| Compound | Space group | Functional | Result | measured |
|---|---|---|---|---|
| YRhCuSi2 | I-4m2 | r²SCAN | phonon-limited in-plane resistivity ρ_ab at room temperature 31.05 μΩ-cm; ρ_ph(300 K) along c 15.54 μΩ-cm; electron-phonon coupling constant λ 0.462; electron mean free path at room temperature 5.438 nm | - |
| Mn3 Pt1 | P6₃/mmc | GGA-PBEsol | atomic volume 11.5 Å³ per atom | Mn3 Pt1 (Pm-3m): volume 14.08 Å³/atom (diffraction) |